DFT results

Crystal & Symmetry & System & Functional & Remark & Result & experiment \\
\hline
BiB2O4F & P32 & Ge atom occupying a B lattice site (next to 1 F and 3 O), 1 in 6 & DFT (r2SCAN) & doubtful: the cell isn't fully relaxed & calculated widest gap near the Fermi level 1.383 eV; calculated gap between filled and empty levels 0.819 eV & undoped BiB2O4F (P32): band gap = 4.43 eV (powder, 295 K, UV-Vis diffuse reflectance) \\
ZnAl2Se4 (zinc aluminum selenide) & P-42m & - & hybrid DFT (HSE06) & - & calculated widest gap near the Fermi level 3.096 eV; calculated gap between filled and empty levels 3.096 eV & ZnAl2Se4 (I-4): band gap = 3.52 eV (at 13 K, by optical spectroscopy, on a single crystal) \\
HfSnO4 & Pmmm & Bi atom occupying a Hf lattice site (site 2 of 2), 1 in 4 & TM & doubtful & calculated widest gap near the Fermi level 0.838 eV & - \\
RbK3Cu2As2 & Pm & neutral missing Rb atom, 32-atom cell & DFT (LDA) & - & calculated widest gap near the Fermi level 0.870 eV; calculated gap between filled and empty levels 0.000 eV & - \\
LaZn3N3 & P63/mmc & Al atom occupying a Zn lattice site (4-fold site), 1 in 18 & hybrid DFT (HSE06) & doubtful: the moment doesn't fit the electron count, so bands are partly filled on this k-mesh & calculated widest gap near the Fermi level 1.300 eV; calculated gap between filled and empty levels 0.000 eV; net spin moment of the cell 0.500 μB; largest spin moment on one atom 0.064 μB & - \\
GaAl6P4As3 & R3m & - & r²SCAN+D4 & - & calculated widest gap near the Fermi level 1.698 eV; calculated gap between filled and empty levels 1.698 eV & - \\
Ga8PAs4Sb3 & R3m & - & LC-ωPBE & - & calculated widest gap near the Fermi level 4.297 eV; calculated gap between filled and empty levels 4.297 eV & - \\
Li2Ti6O13 & C2/m & - & hybrid DFT (HSE06) & - & calculated widest gap near the Fermi level 4.648 eV; calculated gap between filled and empty levels 4.648 eV & band gap = 3.52 eV (powder) \\
IrPTe & P21/c & Sb atom occupying a P lattice site, 1 in 8 & DD-PBE0 & - & calculated widest gap near the Fermi level 0.708 eV; calculated gap between filled and empty levels 0.708 eV & - \\
post-perovskite magnesium metasilicate & - & C atom occupying a Si lattice site, 1 in 6 & DSH & - & calculated widest gap near the Fermi level 7.347 eV; calculated gap between filled and empty levels 7.347 eV & undoped MgSiO3 (enstatite, Pbca): band gap = 8.8 eV (300 K, normal-incidence specular reflectance) \\
SrSnF6 & Fm-3m & - & DD-RSH-CAM & - & calculated widest gap near the Fermi level 13.60 eV; calculated gap between filled and empty levels 13.60 eV & - \\
Pb4S2SeTe & C2 & neutral antisite S on the Te sublattice, 32-atom cell & hybrid DFT (HSE06) & - & calculated widest gap near the Fermi level 1.024 eV; calculated gap between filled and empty levels 1.024 eV & - \\
Cs3Li3As2 & R-3m & neutral missing Cs atom (18-fold site), 32-atom cell & DSH & doubtful: the run may have ended in a false, metastable or unconverged electronic or spin state & calculated widest gap near the Fermi level 1.666 eV; calculated gap between filled and empty levels 1.666 eV; largest spin moment on one atom 0.165 μB & - \\
CsRbSn2O3 & R-3m & - & hybrid DFT (HSE06) & - & calculated widest gap near the Fermi level 1.800 eV; calculated gap between filled and empty levels 1.800 eV & - \\
MgBi2O4 & C2/m & S atom occupying an O lattice site (next to 1 Bi and 2 Mg), 1 in 16 & DD-r²SCANH & - & calculated widest gap near the Fermi level 3.554 eV; calculated gap between filled and empty levels 3.554 eV & - \\
AgCu2PS4 & I-42m & Cd atom occupying a Cu lattice site, 1 in 8 & hybrid DFT (HSE06) & - & calculated widest gap near the Fermi level 2.162 eV; calculated gap between filled and empty levels 0.000 eV & - \\